According to DFT-PBEsol, Mo substituting for Ti in Ti2CN (R-3m) (1 in 14) has a lattice parameter along the a axis of 3.003 Å, a c lattice constant of 14.77 Å, a mean dopant–neighbour distance over the 6 closest atoms of 2.150 Å and a ΔV_atom/V_atom of 0.253 %.
At the DFT-PBEsol level, Al4TaTi (Amm2, no. 38) shows a lattice parameter along the a axis of 3.969 Å, a lattice parameter b of 3.897 Å and a c lattice constant of 12.16 Å.
At the DFT-PBEsol level, PbSi5C6 (P3m1, no. 156) shows a lattice parameter along the a axis of 3.181 Å and a c lattice constant of 15.78 Å.
At the DFT-PBEsol level, SnGeSi (P1, no. 1) shows a lattice parameter along the a axis of 4.149 Å, a lattice parameter b of 7.229 Å and a c lattice constant of 10.97 Å.
According to DFT-PBEsol, a B-on-C substitution (BC) in Ge7C (P-3m1, no. 164) (doped with 25% boron) has a lattice parameter along the a axis of 3.826 Å, a c lattice constant of 25.49 Å, a mean dopant–neighbour distance over the 4 closest atoms of 2.215 Å and a ΔV_atom/V_atom of 0.354 %.
At the DFT-PBEsol level, trigonal elemental selenium (remark: doubtful: the k-mesh, or the interpolation on it, may be too coarse) shows a lattice parameter along the a axis of 4.097 Å and a c lattice constant of 5.113 Å. In experiments on Se (P3221), a = 4.364, c = 4.959 Å (trigonal (A8)).
At the DFT-PBEsol level, c-boron monophosphide shows a lattice parameter along the a axis of 4.521 Å, a density ρ of 3.004 g/cm³, an average nearest-neighbor distance of 1.958 Å and an average nearest-neighbor distance around B (CN = 4) of 1.958 Å. Experimentally, it has a = 4.538 Å (zincblende, 298 K) and a density of 2.97 g/cm³ (sphalerite, theoretical (X-ray) density).
At the DFT-PBE level, β-caesium chloride shows a lattice parameter along the a axis of 7.076 Å. When it is measured, a = 7.11 Å (β (rock salt), above 730 K).
At the DFT (LDA) level, LaNiBN (P4/nmm) shows a lattice parameter along the a axis of 3.698 Å, a c lattice constant of 7.242 Å, a density ρ of 7.459 g/cm³, an average nearest-neighbor distance of 1.864 Å and a closest atom–atom distance of 1.437 Å. When it is measured, a = 3.72, c = 7.59 Å.
According to DFT-r2SCAN, RbSbF6 (R-3) has a lattice parameter along the a axis of 7.616 Å, a c lattice constant of 7.702 Å, a density ρ of 4.136 g/cm³, an average nearest-neighbor distance of 2.028 Å and a closest atom–atom distance of 1.896 Å. In experiments on it, a = 7.67 Å (single crystal, single-crystal X-ray diffraction).
At the DFT-PBEsol level, pyrite-type palladium difluoride shows a lattice parameter along the a axis of 5.276 Å, a density ρ of 6.532 g/cm³, an average nearest-neighbor distance of 2.155 Å and a closest atom–atom distance of 2.155 Å. When it is measured, a = 5.322 Å (high-pressure cubic). When PdF2 (phase not stated) is measured, the density is 5.76 g/cm³.
At the DFT-PBE level, Co substituting for Ni in Ni2AlO4 (I41/amd) (1 in 8) (remark: not the ground state) shows a lattice parameter along the a axis of 5.750 Å, a c lattice constant of 8.202 Å, a mean dopant–neighbour distance over the 6 closest atoms of 1.930 Å and a ΔV_atom/V_atom of -0.592 %.
According to DFT-PBEsol, spinel In5AgS8 has a lattice parameter along the a axis of 10.81 Å.
At the DFT-PBE level, D022 ZrAl3 (I4/mmm) shows a lattice parameter along the a axis of 3.959 Å, a c lattice constant of 9.018 Å, a density ρ of 4.046 g/cm³, an average nearest-neighbor distance of 2.799 Å and a closest atom–atom distance of 2.799 Å. In the lab, ZrAl3 (tetragonal, I4/mmm) shows a density of 4.1 g/cm³.
At the DFT-PBE level, AlHf6SiC4 (P-6m2, no. 187) shows a lattice parameter along the a axis of 3.293 Å and a c lattice constant of 19.16 Å.
At the DFT-PBEsol level, Ca2Al3As3 (P4mm) shows a lattice parameter along the a axis of 4.157 Å and a c lattice constant of 9.250 Å.
According to DFT-PBEsol, a Na-on-Ba substitution (NaBa) in MnTiBa2O6 (Fm-3m, no. 225) (substituted fraction x = 1/8) (remark: not the ground state) has a lattice parameter along the a axis of 7.814 Å, a mean dopant–neighbour distance over the 12 closest atoms of 2.754 Å and a ΔV_atom/V_atom of -0.820 %.
At the DFT-PBE level, SnSiGe2 (P3m1, no. 156) shows a lattice parameter along the a axis of 4.179 Å and a c lattice constant of 13.70 Å.
At the DFT-PBE level, Au3Pd (C2/m, no. 12) shows a lattice parameter along the a axis of 9.565 Å, a lattice parameter b of 2.966 Å, a c lattice constant of 9.907 Å, a density ρ of 16.80 g/cm³, an average nearest-neighbor distance of 2.863 Å and a conventional unit cell angle β of 101.1 °.
At the DFT-PBEsol level, Ga4As3P (P-43m, no. 215) shows a lattice parameter along the a axis of 5.604 Å.
At the r2SCAN+rVV10 level, 2H-MoTe2 (P63/mmc) shows a lattice parameter along the a axis of 3.546 Å and a c lattice constant of 14.21 Å. Measurements on it find a = 3.52, c = 13.97 Å (hexagonal).
At the DFT-PBE level, a Si-on-Al substitution (SiAl) (next to 1 Ag, 6 Al, 4 Ni and 3 Ru) in Al4AgNi2Ru (R-3m, no. 166) (doped with 6.25% silicon) shows a lattice parameter along the a axis of 4.213 Å, a c lattice constant of 21.07 Å, a mean dopant–neighbour distance over the 14 closest atoms of 2.726 Å and a ΔV_atom/V_atom of -0.382 %.
At the DFT-PBE level, a Se-on-N substitution (SeN) (site 5 of 6) in Al2Ga3InN6 (P3m1, no. 156) (substituted fraction x = 1/18) shows a lattice parameter along the a axis of 3.270 Å, a c lattice constant of 16.28 Å, a mean dopant–neighbour distance over the 4 closest atoms of 2.481 Å and a ΔV_atom/V_atom of 4.135 %.
At the DFT-PBEsol level, a Cl-on-S substitution (ClS) in ZnMg3S2Te2 (Cmm2, no. 35) (substituted fraction x = 1/8) shows a lattice parameter along the a axis of 8.629 Å, a lattice parameter b of 8.522 Å, a c lattice constant of 5.840 Å, a mean dopant–neighbour distance over the 4 closest atoms of 2.827 Å and a ΔV_atom/V_atom of 1.701 %.
At the DFT-PBE level, inverse Heusler CoMn2Si shows a lattice parameter along the a axis of 5.618 Å, a density ρ of 7.374 g/cm³, an average nearest-neighbor distance of 2.433 Å and a closest atom–atom distance of 2.433 Å.
According to DFT-PBEsol, a Cl-on-S substitution (ClS) in Cd2SSe (R-3m, no. 166) (substituted fraction x = 1/7) has a lattice parameter along the a axis of 3.923 Å, a c lattice constant of 19.16 Å, a mean dopant–neighbour distance over the 6 closest atoms of 2.886 Å and a ΔV_atom/V_atom of 1.140 %.
At the DFT-PBE level, Ag substituting for Pt in L12 PtNi3 (Pm-3m) (12.5% Ag) shows a lattice parameter along the a axis of 3.659 Å, a mean dopant–neighbour distance over the 12 closest atoms of 2.613 Å and a ΔV_atom/V_atom of 0.323 %.
At the DFT-PBEsol level, Ti3Mg2O8 (P6_3mc, no. 186) shows a lattice parameter along the a axis of 5.912 Å and a c lattice constant of 9.353 Å.
According to DFT-r2SCAN, Ga substituting for Al in alpha-AlF3 (R-3c) (1 in 8) has a lattice parameter along the a axis of 4.879 Å, a c lattice constant of 12.56 Å, a mean dopant–neighbour distance over the 6 closest atoms of 1.879 Å and a ΔV_atom/V_atom of 0.922 %.
At the DFT-PBEsol level, a P-on-O substitution (PO) (next to 1 Si) in hafnium orthosilicate (Cmmm, no. 65) (doped with 25% phosphorus) shows a lattice parameter along the a axis of 7.783 Å, a lattice parameter b of 6.490 Å, a c lattice constant of 2.830 Å, an average nearest-neighbor distance at the doped site of 2.341 Å and a ΔV_atom/V_atom of 17.38 %.
At the DFT-r2SCAN level, CsTlClI (P4mm) shows a lattice parameter along the a axis of 4.936 Å, a c lattice constant of 7.672 Å, a density ρ of 4.439 g/cm³, an average nearest-neighbor distance of 3.237 Å and a closest atom–atom distance of 2.957 Å.
According to DFT-PBEsol, Ni2CoFeB2 (Fmm2, no. 42) has a lattice parameter along the a axis of 4.160 Å, a lattice parameter b of 7.038 Å, a c lattice constant of 6.972 Å, a density ρ of 8.258 g/cm³, an average nearest-neighbor distance of 2.105 Å and a closest atom–atom distance of 2.080 Å.